Simulation summary

MACE-MPA-0 (machine-learned potential) run on In6As5N in P31m, no. 157 finished: formation energy = -0.17 eV/atom
r2SCAN run on ordered Cd0.5Zn0.5S in P3m1, no. 156, P3m1 order with 12% unlike pairs finished: energy relative to the P3m1 order with 25% unlike pairs = 0.046 meV/atom
r2SCAN run on NbTiSe4 in Pmn2_1, no. 31 finished: volume = 22.2 Å³/atom
revPBE+D3 run on ordered Mg0.5Zn0.5O in Pmn2_1, no. 31, -3% uniaxial strain along [010], other dimensions held finished: energy relative to the unstrained cell = 5.427 meV/atom, uniaxial stress, positive in tension = -4.777 GPa
SevenNet-l3i5 (machine-learned potential) run on ZrTaN2 in P-6 (remark: without LO-TO splitting) finished: highest zone-center phonon frequency = 615 cm-1
PBEsol run on In5SbSe9, sheet finished: formation energy = -0.44 eV/atom
MACE-MPA-0 (machine-learned potential) run on HfGeO4 in P-42_1m, no. 113 (remark: without LO-TO splitting) finished: highest zone-center phonon frequency = 780 cm-1
PBE run on ordered Ga0.5Al1.5O3 in R3, no. 146, -1.2% biaxial strain in the (0001) plane finished: volume = 8.9 Å³/atom
EAM (force field) run on PtCo2Pd5 in Pm finished: bulk modulus = 208 GPa
PBEsol run on Rh2P in Pnma, no. 62 (remark: doubtful) finished: density of states within about 0.4 eV of the Fermi level = 0.640 states/eV per atom
LDA run on B2 AgGd in Pm-3m, no. 221 finished: density = 9.713 g/cm³, mean distance to the nearest neighbour = 3.088 Å, lattice constant a = 3.565 Å, mean distance from the Gd site to its 8 nearest neighbours = 3.088 Å; vs observed: a = 3.672 Å (diffraction)
PBE+D3(BJ) run on AuCuSn8 in C222, no. 21 finished: formation energy = -0.02 eV/atom
HSE06 run on α-quartz GeO2 in P3_121, no. 152, -0.75% uniaxial strain along [11-20] finished: calculated band gap = 5.09 eV; vs observed: unstrained GeO2 (hexagonal, quartz type, P3121): band gap 6.6 eV
WC run on VTi3Si4 in Pm, on the lattice of HfTi3Si4 finished: density of states within about 0.2 eV of the Fermi level = 0.593 states/eV per atom
PBE0 run on KAgBr2 in P-3m1, at 3 GPa finished: calculated smallest direct gap = 4.012 eV
PBEsol run on Pb2GeSe3 in P-3m1, no. 164, +3.6% shear strain between [0001] and [1-100] finished: mean distance to the nearest neighbour = 2.905 Å, shortest distance from Pb to its first shell of neighbours = 3.001 Å, longest distance from Pb to its first shell of neighbours = 3.093 Å